B1 BaS (-0.5% biaxial strain in the (001) plane) was studied in PBE+D3, where its hole eff. mass (directional harmonic avg.) equals 0.550 m_0, its E_strain equals 0.580 meV/atom and its mean biaxial stress (tension positive) equals -0.582 GPa.
tetragonal GaAlP2 in P-4m2 was studied in PET-OMAD-S (machine-learned potential), where its C44 equals 56.60 GPa, its Poisson's ratio (Voigt–Reuss–Hill average) equals 0.271, its empirical Vickers hardness estimate equals 6.574 GPa, its longitudinal sound velocity v_l (polycrystalline) equals 6.531 km/s, its isotropic aggregate V_S equals 3.662 km/s and its Debye temperature from elastic wave velocities equals 444.9 K.
Within GGA-PBEsol, NaNbS2 in P63/mmc is found to have a cell volume per atom of 17 Å³ per atom. Experimentally, NaNbS2 (P63/mmc) has a volume of 17.81 Å³/atom (diffraction).
Within GGA-PBEsol, trigonal MgZnSe2 in P3m1 is found to have a C13 of 37.25 GPa, a C33 of 96.54 GPa, a C44 of 15.25 GPa, a Poisson's ratio (Voigt–Reuss–Hill average) of 0.346, a longitudinal sound velocity v_l (polycrystalline) of 4.355 km/s and an isotropic aggregate V_S of 2.114 km/s.